Computed values

Cs2SiP2 (Ibam)
functional: HSE06 hybrid DFT
calculated direct band gap: 2.42 eV

C₄H₇N₅ (Cm)
functional: HSE06+D3
calculated direct band gap: 4.80 eV
density ρ: 1.42 g/cm^3
E_compound − E_competing phases: 72 meV per atom

Cs3SbTe4 (I-43m)
functional: HSE06 hybrid DFT
calculated direct band gap: 1.54 eV

LiBeH₆B (C2)
functional: HSE06 hybrid DFT
calculated direct band gap: 6.33 eV

AgAuCl₄ (silver tetrachloroaurate) (C2/c)
functional: HSE06 hybrid DFT
calculated direct band gap: 1.96 eV

Na₃YF₆ (trisodium yttrium hexafluoride) (Pna2₁)
functional: HSE06 hybrid DFT
calculated direct band gap: 8.50 eV

ZrRb₂Br₆ (Fm3̄m)
functional: HSE06 hybrid DFT
calculated direct band gap: 3.77 eV

BaLiCl₃ (I4/mcm)
functional: HSE06 hybrid DFT
calculated direct band gap: 5.78 eV

LiLaO2 (P4/nmm)
functional: r²SCAN+rVV10
calculated direct band gap: 4.11 eV

GaTeCl (P2₁3)
functional: r²SCAN+rVV10
calculated direct band gap: 1.95 eV

cubic caesium cadmium bromide
functional: HSE06 hybrid DFT
calculated direct band gap: 2.33 eV
experiment: CsCdBr3 (P63/mmc): optical gap 4.1 eV (experimental value quoted from earlier work)

SrCuSeF (P4/nmm)
functional: HSE06 hybrid DFT
calculated direct band gap: 2.58 eV
experiment: SrCuSeF (P4/nmm): optical gap 2.8 eV (at an unstated temperature, by optical transmission, on a film)

K₂SnO₃ (potassium metastannate) (Pnma)
functional: HSE06 hybrid DFT
calculated direct band gap: 3.93 eV
calculated band gap with SOC: 3.94 eV

SnCs₂O₂ (P2₁2₁2₁)
functional: HSE06 hybrid DFT
calculated direct band gap: 2.88 eV

In₂BeSe₄ (I4̄2m)
functional: HSE06 hybrid DFT
calculated direct band gap: 1.96 eV

RbTaO3 (Amm2)
functional: r2SCAN meta-GGA
calculated direct band gap: 3.45 eV

SrSeO₃ (strontium selenite) (P2₁/m)
functional: r²SCAN+rVV10
calculated direct band gap: 4.17 eV

Ti₂BiLiO₆ (R3)
functional: r2SCAN meta-GGA
calculated direct band gap: 3.25 eV

RbCaSb (P4/nmm)
functional: r²SCAN+rVV10
calculated direct band gap: 2.19 eV

MgB₂C₂ (P3̄m1)
functional: HSE06 hybrid DFT
calculated direct band gap: 3.97 eV

Ga₅Sc₃O₁₂ (Ia3̄d)
functional: r2SCAN meta-GGA
calculated direct band gap: 4.23 eV

SbB3O6 (C2)
functional: HSE06 hybrid DFT
calculated direct band gap: 5.83 eV

BaSiF6 (R-3m)
functional: HSE06 hybrid DFT
calculated direct band gap: 10.30 eV
calculated band gap with SOC: 10.30 eV

CsAgF₄ (caesium tetrafluoroargentate(III)) (I4̄m2)
functional: HSE06 hybrid DFT
calculated direct band gap: 4.26 eV